Calculated properties

formula & space group & system & experiment & method & remark & result \\
\hline
rhombohedral SrLa7Zr6N14 & R-3 & compare: mixture & - & LDA against the same mixture relaxed again & - & ΔE_LDA vs. competing-phase mixture 25 meV per atom \\
trigonal Ta2Si3As & P3112 & - & - & r2SCAN & - & ΔE_H* (r2SCAN) -0.30 eV; ΔE_S* (r2SCAN) -2.11 eV; E_ads(H) − E_ads(S) (r2SCAN) 1.81 eV \\
hexagonal ReB3 & P-6m2 & - & - & r2SCAN & - & formation energy per atom -0.3 eV per atom \\
LiAl2O2N & Pnnm & - & - & r²SCAN+rVV10 & - & net magnetic moment μ 0.0 μ_B/atom \\
V2AlC MAX phase & P63/mmc & - & shear modulus = 116 GPa, Young's modulus = 277 GPa (polycrystal, ultrasonic speeds of sound) & r2SCAN & - & G 139 GPa; elastic modulus 333 GPa \\
monoclinic Zn4Be6Ge3Si7N20 & Pm & carriers: electrons & - & HSE06 & - & minimum vertical separation between the two lowest conduction bands near the CBM (HSE06) 0.13 eV; HSE06 minimum same-k energy spacing from the lowest conduction band to the next near the conduction band minimum (up to 5 eV) 0.13 eV \\
NiCrO4 & Cmcm & - & volume = 11.51 Å³/atom (diffraction) & r2SCAN & - & cell volume per atom 11 Å^3/atom \\
monoclinic SrCaBe2O4 & Pc & - & - & r²SCAN+rVV10 & - & formation energy per atom -3.1 eV per atom \\
monoclinic Ac2MgHfTe6 & P21/c & - & - & r²SCAN+rVV10 & - & mass density 7.48 g/cm³; energy relative to competing phases 25 meV per atom; crystal binding energy relative to isolated atoms 4.56 eV per atom \\
orthorhombic ZnAlAsS & Pca21 & - & - & r2SCAN & - & K_0 74 GPa \\
HfMoO5 & C2/c & interstitial He & - & r2SCAN & in a cell of 14 atoms & binding energy of an extra helium atom to the host lattice -0.17 eV; lattice volume expansion due to a single helium interstitial 15.0 Å^3 \\
BaLaY4O8 & Pmc21 & - & - & r2SCAN & - & K_0 125 GPa \\